Bi8Te9 (R-3m), +1.5% biaxial strain in the (0001) plane
functional: PBE+D3(BJ)
cell parameter a: 4.478 Å
c-axis length: 100.3 Å
crystal density: 8.067 g/cm3
mean distance to the closest neighbouring atom: 3.115 Å
minimum distance from Bi to its nearest neighbors: 3.071 Å
largest Bi–ligand distance in the first coordination shell: 3.263 Å
expt.: unstrained Bi8Te9 (R-3m): a = 4.41, c = 103 Å (diffraction)

Mg2ZnCd3SSe5 (P3m1, #156)
functional: GGA-PBE
cell parameter a: 4.243 Å
c-axis length: 20.90 Å
crystal density: 4.475 g/cm3
mean distance to the closest neighbouring atom: 2.580 Å

LuInO2Se (P2/m, #10), at 10 GPa
functional: GGA-PBEsol
cell parameter a: 4.217 Å
cell parameter along the b axis: 3.346 Å
c-axis length: 5.981 Å
crystal density: 8.277 g/cm3
mean distance to the closest neighbouring atom: 2.199 Å
mean distance between the lutetium site and the 2 closest atoms: 2.058 Å

Al8P2As3Sb3 (P3m1, #156)
functional: r²SCAN
cell parameter a: 4.098 Å
c-axis length: 27.07 Å
crystal density: 3.660 g/cm3
mean distance to the closest neighbouring atom: 2.480 Å
minimum distance from Al to its nearest neighbors: 2.378 Å
largest Al–ligand distance in the first coordination shell: 2.669 Å

BaAl2SnO6 (R32), at 7.5 GPa
functional: GGA-PBEsol
cell parameter a: 5.287 Å
c-axis length: 13.14 Å
crystal density: 6.361 g/cm3
mean distance to the closest neighbouring atom: 1.978 Å
minimum distance from O to its nearest neighbors: 1.838 Å
largest O–ligand distance in the first coordination shell: 2.054 Å

ScGa3N4 (Pm-3m, #221)
functional: GGA-PBEsol
cell parameter a: 4.308 Å
crystal density: 6.442 g/cm3
mean distance to the closest neighbouring atom: 2.154 Å
minimum distance from Sc to its nearest neighbors: 2.154 Å
largest Sc–ligand distance in the first coordination shell: 2.154 Å

tetragonal Mo2N, +2% biaxial strain in the (110) plane
functional: GGA-PBE
cell parameter a: 4.261 Å
c-axis length: 8.176 Å
crystal density: 9.217 g/cm3
mean distance to the closest neighbouring atom: 2.113 Å
minimum distance from Mo to its nearest neighbors: 2.113 Å
largest Mo–ligand distance in the first coordination shell: 2.132 Å
expt.: unstrained Mo2N (tetragonal, I41/amd): a = 4.21, c = 8.06 Å; unstrained Mo2N (β, tetragonal, I41/amd): density 9.3 g/cm³

Au2CoAl (P3m1, #156), at 2.5 GPa
functional: GGA-PBEsol
cell parameter a: 2.825 Å
c-axis length: 8.440 Å
crystal density: 13.66 g/cm3
mean distance to the closest neighbouring atom: 2.530 Å
mean distance between the gold site and the 12 closest atoms: 2.819 Å

In2AsSb (P4mm, #99), started as P4mm
functional: r²SCAN
cell parameter a: 5.742 Å
c-axis length: 12.91 Å
crystal density: 6.655 g/cm3
mean distance to the closest neighbouring atom: 2.810 Å
min. NN distance for In: 2.871 Å

layered LiCoO2 (R-3m, #166)
functional: GGA-PBE
cell parameter a: 2.848 Å
c-axis length: 14.01 Å
crystal density: 4.955 g/cm3
mean distance to the closest neighbouring atom: 1.977 Å
minimum distance from Li to its nearest neighbors: 2.107 Å
largest Li–ligand distance in the first coordination shell: 2.107 Å
expt.: a = 2.816, c = 14.053 Å (layered rhombohedral, hexagonal setting, powder XRD), density 5.16 g/cm³ (α-NaFeO2 type)

LaYAl2O6 (P4/mmm)
functional: r²SCAN
cell parameter a: 3.733 Å
c-axis length: 7.466 Å
crystal density: 6.027 g/cm3
mean distance to the closest neighbouring atom: 2.010 Å

Fe2VF9 (P-3m1, #164)
functional: PBE+U
cell parameter a: 5.530 Å
c-axis length: 6.770 Å

RbLuV2O7 (P4/mmm)
functional: PBE+U
cell parameter a: 3.708 Å
c-axis length: 10.63 Å

CaHfFe4 (P-6m2, #187), no spin
functional: GGA-PBE
cell parameter a: 4.891 Å
mean distance to the closest neighbouring atom: 2.567 Å

TaSi5C6 (P3m1)
functional: r²SCAN
cell parameter a: 3.119 Å
c-axis length: 15.64 Å
crystal density: 4.957 g/cm3
mean distance to the closest neighbouring atom: 1.908 Å
minimum distance from Si to its nearest neighbors: 1.883 Å
largest Si–ligand distance in the first coordination shell: 1.918 Å

GaVCGe (P3m1, #156)
functional: GGA-PBE
cell parameter a: 3.268 Å
c-axis length: 6.925 Å
crystal density: 5.324 g/cm3
mean distance to the closest neighbouring atom: 2.049 Å